Simulation summary

DFT-PBE run on L11 NiCu, (10-10) face, d_slab = 5.7 Å finished: density of states within about 0.2 eV of the Fermi level = 1.052 states/eV per atom, spin polarisation near the Fermi level = -58.57 %, largest spin moment on one atom = 0.606 μB
DFT-PBEsol run on TiRuNiAl (P4mm), (110) face, d_slab = 8.6 Å finished: mean distance to the nearest neighbour = 2.492 Å, distance between the film's outermost nuclei = 6.598 Å, shortest distance between two atoms = 2.426 Å
DFT-PBE run on Zr2CAl MAX phase, (10-10) face, d_slab = 14.2 Å finished: work function = 3.7 eV
DFT (r2SCAN) run on Hf3ZrNb4N8 (P-6m2), substitutional B impurity at the N site (B_N) (next to 3 Hf and 3 Nb), 1 out of 16 finished: lattice constant a = 6.138 Å, lattice constant c = 5.525 Å, mean distance from the doped site to its 6 nearest neighbours = 2.248 Å, change in volume per atom = 0.981 %
DFT-PBEsol run on VMoGe4 (P21/m), (100) face, d_slab = 6.3 Å finished: mean distance to the nearest neighbour = 2.536 Å, distance between the film's outermost nuclei = 5.364 Å, shortest distance between two atoms = 2.493 Å
DFT-PBEsol run on Cr12CdHgGe2 (Fm-3) finished: volume = 12 Å³ per atom
PBE+D3(BJ) run on Sb4SSeTe4 (Cm), sheet, 2 layers finished: cleavage energy = 0.5 J/m²
DFT-PBEsol run on chalcopyrite LiInSe2 finished: lattice constant a = 5.950 Å, lattice constant c = 11.68 Å, density = 4.493 g/cm³, mean distance to the nearest neighbour = 2.545 Å, shortest distance between two atoms = 2.529 Å [expt.: a = 5.807, c = 11.81 Å (powder); LiInSe2 (orthorhombic, Pna21): density 4.47 g/cm³]
SevenNet-l3i5 (machine-learned potential) run on BaCa2As2 (Cmc21) (remark: without LO-TO splitting) finished: top optical phonon = 222 cm⁻¹
DFT-PBEsol run on CaSb2 (Cmcm) finished: lattice constant a = 4.594 Å, lattice constant b = 16.70 Å, lattice constant c = 4.239 Å, density = 5.793 g/cm³, mean distance to the nearest neighbour = 3.099 Å, shortest distance between two atoms = 2.967 Å
HSE06@PBE run on Cd2SeTe (R3m), (11-20) surface, 11.1 Å film finished: electron affinity = 4.0 eV
AM05 run on Nb3W5 (Im-3m) finished: volume = 16 Å³ per atom
DFT-PBEsol run on rutile GeO2 (P42/mnm), (101) surface, 9.7 Å film finished: surface energy = 1.6 J/m²
PBE+D3(BJ) run on MgZn3O4 (Amm2), (010) face, d_slab = 3.9 Å (remark: doubtful: it includes the strain energy of another functional's geometry) finished: surface energy = 3.2 J/m²
GLLB-SC run on HgZn7Se4S4 (Pm) finished: hole mass (harmonic mean over directions) = 0.377 m_e
r2SCAN+D3(BJ) run on Ga2TeSe (R3m), two-dimensional crystal, 3-layer stack (remark: doubtful) finished: electron affinity = 3.7 eV
DFT (r2SCAN) run on K (Im-3m), (001) surface, 7.8 Å film (remark: doubtful: it includes the strain energy of another functional's geometry) finished: surface energy = 0.1 J/m² [expt.: K (bcc, Im-3m): mean surface energy 0.149 J/m²]
r2SCAN+D3(BJ) run on BaSnF4 (P4/nmm) finished: energy of formation = -3.4 eV per atom
PBE0@PBE run on Al5GaSe6, sheet finished: theoretical band gap = 3.4 eV
rev-vdW-DF2 run on tellurobismuthite (Bi2Te3), two-dimensional crystal, 1 layer thick finished: electron affinity = 4.6 eV [expt.: Bi2Te3 (R-3m): electron affinity 5.2 eV]
DFT-PBEsol run on 15R-ZnS (R3m), (11-20) face, d_slab = 7.7 Å finished: electron affinity = 3.7 eV [expt.: ZnS (phase not stated): electron affinity 3.9 eV (300 K)]
LDA (VWN) run on Ag (C2/m), Pt on a lattice site (Pt_Ag), Pt doping level: 12.5% finished: density of states within about 0.4 eV of the Fermi level = 0.266 states/eV per atom
HSE06@PBE run on Li2TaNbO6 (Amm2), (010) face, d_slab = 6.6 Å finished: theoretical band gap = 6.0 eV
DFT-PBE run on TiSiO4 (Pmn21) finished: lattice constant a = 2.827 Å, lattice constant b = 8.981 Å, lattice constant c = 4.421 Å, density = 4.141 g/cm³, mean distance to the nearest neighbour = 1.836 Å, shortest distance between two atoms = 1.797 Å